Computed values

| Formula | Symmetry | System | Functional | Remark | Result | experiment |
|---|---|---|---|---|---|---|
| HfRbKCl₆ | F4̄3m | - | PBE | - | average high-frequency dielectric constant 2.732; n_avg (long-wavelength limit, mean over directions) 1.653; birefringence n∥ − n⊥ relative to the optic axis 0.000 | - |
| L21 Co₂MnSb | - | (110) face, 8.4 Å thin film | PBEsol | - | total magnetic moment per atom 1.3 μB per atom | - |
| Ni₃IrSi₄ | Pm | neutral Si antisite on the Ir site, 32-atom cell, chemical potentials of the pure elements | PBE | - | ΔEf 3.0 eV | - |
| ZrPd₁₂Ge₂Si₃ | P6̄ | - | r2SCAN | - | atomic volume 15 Å3/atom | - |
| gold (Au) | - | (111)-oriented film, thickness ~9 Å, Mo replacing the outermost Au atoms | PBEsol | - | total magnetic moment per atom 0.0 μB per atom | - |
| WMo3Te8 | P-6m2 | neutral Te vacancy (site 4 of 4), 36-atom cell | rVV10 | - | average nearest-neighbor outward relaxation at the defect site 0.481 Å; largest host-atom relaxation distance 1.773 Å | - |
| CuCoGe₂ | Pmn2₁ | - | PBEsol | - | bulk modulus K 141 GPa | - |
| YPtBi | F-43m | Co substituting for Pt, 1 in 8 | PBE | doubtful: it includes the strain energy of another functional's geometry | substitutional energy 1.9 eV | - |
| alpha-germanium(II) telluride | R3m | (112̄0) face, 8.4 Å thin film | LAK | - | E_vac − E_VBM 4.7 eV | - |
| ordered SnS₁.₅Se₀.₅ | P3m1 | Te substituting for S (site 3 of 3), 1 of 12 replaced | vdW-DF2 | - | calculated widest band gap in the vicinity of the Fermi level 0.482 eV; calculated HOMO-LUMO energy gap ΔEHL 0.482 eV | - |
| wurtzite-derived zinc silicon nitride | - | - | PET-OMAD-S (machine-learned potential) | - | E_f -0.9 eV per atom | - |
| LaY5Al2O12 | Cm | - | mBJ | doubtful | hole effective mass (harmonic mean over directions) 2.268 m₀ | - |
| chromous fluoride (CrF₂) | P2₁/c | Ag substituting for Cr, (100)-oriented, in-plane biaxial strain of -1.2%, 1 of 12 sites doped | PBEsol | - | calculated widest band gap in the vicinity of the Fermi level 0.337 eV; calculated HOMO-LUMO energy gap ΔEHL 0.148 eV | - |
| ordered WTe₀.₅S₀.₅Se | Pm | - | r2SCAN | doubtful | electron band mass 0.57 m₀ | - |
| monoclinic InSe | C2/m | sheet, 1 layer | PET-OMat-S+D3(BJ) (machine-learned potential) | - | E_f -0.3 eV per atom | - |
| Sr₂CN₂Cl₂ | C2/m | (010) face, 4.2 Å thin film | r2SCAN+D4 | doubtful: it includes the strain energy of another functional's geometry | surface energy 0.5 J/m2 | - |
| Ba2PCl | R-3m | neutral P vacancy, 28-atom cell, from the pure elements | PBEsol+D3 | doubtful: it includes the strain energy of another functional's geometry | ΔEf 3.8 eV | - |
| ZnPb₂O₃ | P4mm | Al substituting for Zn (site 1 of 2), 1 of 4 replaced | rev-vdW-DF2 | doubtful: the moment doesn't fit the electron count, so bands are partly filled on this k-mesh | net spin magnetic moment per cell 0.750 Bohr magnetons; maximum local spin moment 0.034 Bohr magnetons | - |
| molybdenum diphosphide (MoP₂) | C2/m | (100) face, 14.7 Å thin film | PBEsol | - | N(E) within ~0.2 eV of EF 0.341 states/eV per atom | - |
| MnNiCl4 | - | sheet | PBEsol | - | conduction band minimum below the vacuum level 5.6 eV | - |
| ordered PbS₀.₅Se₀.₅ | R3̄m | (112̄0) face, 4.3 Å thin film | PBEsol | - | calculated smallest direct gap 1.787 eV | bulk PbS0.5Se0.5 (alloy, Fm-3m): band gap = 0.33 eV (300 K) |
| wurtzite aluminium nitride | P6₃mc | neutral Li interstitial defect, 36-atom simulation cell, Al-rich chemical potentials | LAK | doubtful: it includes the strain energy of another functional's geometry | ΔEf 4.9 eV | - |
| CoAl₃ | Pm3̄m | (111) face, 6.5 Å thin film | SevenNet-0 (machine-learned potential) | - | surface energy 0.6 J/m2 | - |
| Al₄Sr | I4/mmm | Na substituting for Sr, 1 of 5 replaced | PBEsol | - | substitutional energy 1.5 eV | - |